Relaxed structures from a DFT study of InGaZnO4 (R3m) with Pb on 25% of the In sites (3.1×10²¹ cm⁻³); crystal with Ga and Zn in separate layers, periodic array of neutral dopants, at the undoped r2SCAN lattice

They can include metastable forms, forms that only their symmetry keeps from distorting, and reference structures, such as a clean host or a free molecule. Many lattices were held, and may come from another functional.

A doped cell (Ga4In3PbZn4O16, net moment 0.1 μB), relaxed in r2SCAN on the undoped crystal's lattice:
{"group": "R3m", "cell": {"a": 6.621, "c": 25.765}, "sites": [["Ga", "3a", 0, 0, 0.5695], ["Ga", "9b", 0, 0.5, 0.569], ["In", "9b", 0.1669, 0.3338, 0.118], ["O", "3a", 0, 0, 0.0767], ["O", "3a", 0, 0, 0.4939], ["O", "3a", 0, 0, 0.6466], ["O", "3a", 0, 0, 0.9002], ["O", "9b", 0.0039, 0.502, 0.6447], ["O", "9b", 0.0205, 0.5102, 0.0748], ["O", "9b", 0.1673, 0.3346, 0.2376], ["O", "9b", 0.1739, 0.3477, 0.8271], ["Pb", "3a", 0, 0, 0.7817], ["Zn", "3a", 0, 0, 0.001], ["Zn", "9b", 0.0031, 0.5015, 0.9986]]}
